Simulation summary

Calculations on potassium magnesium trifluoride fluoroperovskite with DFT (PBE) (remark: without LO-TO splitting) yield a highest-frequency Γ mode without LO–TO splitting of 429 cm^-1. When KMgF3 (Pm-3m) is measured, the highest zone-centre phonon is 457 cm⁻¹ (at room temperature, by far-infrared reflectivity, on a single crystal).
With SevenNet-l3i5 (machine-learned potential), we obtain for ScAl5WO12 (P1) an average volume per atom of 9.8 A^3/atom.
With rev-vdW-DF2, we obtain for hexagonal tin(II) sulfide (SnS) (P63/mmc) a bulk elastic modulus of 50 GPa. Experimentally, SnS (alpha) has a bulk modulus of 36.6 GPa.
Calculations on hexagonal SnNi2 (P63/mmc) with PET-OMat-S (machine-learned potential) yield an elastic stiffness constant C44 of 24.44 GPa, a polycrystalline Poisson's ratio ν (Hill average) of 0.380, a polycrystalline longitudinal sound velocity of 4.661 km s⁻¹, an aggregate shear-wave velocity V_S of 2.054 km s⁻¹ and a θ_D from the mean sound velocity of 286.5 K.